| Crystal | Space group | Case | Method | Remark | Result | measured |
|---|---|---|---|---|---|---|
| Pb2TiS3Se3 | #156 | - | HSE06+D3(BJ) | - | computed bandgap energy 0.37 eV | - |
| ordered BaMg1.5Zn0.5 | #166 | - | PBEsol | doubtful | phonon-limited basal-plane resistivity at 300 K 148.2 μΩ cm; phonon-limited resistivity along the c axis at 300 K 129.2 μΩ cm; total EPC strength λ 1.654; conduction-electron mean free path at 300 K 1.319 nm | - |
| ordered Mg0.25Cd0.75ZnZr | #107 | - | r2SCAN | - | E_f -0.13 eV/atom | - |
| beryllium cadmium selenide (BeCdSe2) | #8 | under an applied pressure of 1.5 GPa | PBEsol | without LO-TO splitting | maximum zone-center phonon frequency (no LO-TO splitting) 517 cm^-1 | - |
| antimony sulfochloride | #156 | - | PET-MAD-S 1.6+D3(BJ) (machine-learned potential) | - | mean atomic volume 26.1 Å3/atom | - |
| Ta-V-W-Cr compound Ta2V2WCr | #99 | - | vdW-DF3-opt2 | - | mean atomic volume 14.8 Å3/atom | - |
| nickel indium germanide (Ni4InGe3) | #229 | with the lattice vectors of Ni4AlGe3 | LDA | - | DOS near EF (about ±0.2 eV) 0.426 states/eV per atom; largest local spin magnetic moment μ_spin 0.000 μB | - |
| MgCdZn2S4 | R3m | - | SevenNet-l3i5 (machine-learned potential) | - | lowest optical phonon frequency at Γ (imaginary shown as negative) 41.87 cm^-1 | - |
| D022 Ni3Ta | #139 | ε_biax = -3.6% in the (001) plane, all other strains zero | PBEsol | - | DOS near EF (about ±0.2 eV) 0.343 states/eV per atom; average Fermi velocity 4.667 10⁵ m/s; E(ε) − E(0) 59.87 meV atom⁻¹; mean biaxial stress (tension positive) -24.48 GPa | - |
| ordered Cd0.75Hg0.25S0.75Te0.25 | #160 | - | vdW-DF | - | lowest optical phonon frequency at Γ (imaginary shown as negative) 19.85 cm^-1 | - |
| dicalcium cuprate | #71 | ε_[100] = -3%, uniaxial | PET-OMat-S (machine-learned potential) | - | lowest optical phonon frequency at Γ (imaginary shown as negative) 157.8 cm^-1 | - |
| lanthanum trialuminide | #221 | - | PBEsol | - | E_f -0.31 eV/atom | LaAl3 (P63/mmc): formation enthalpy = -0.456 eV/atom (powder, direct calorimetry) |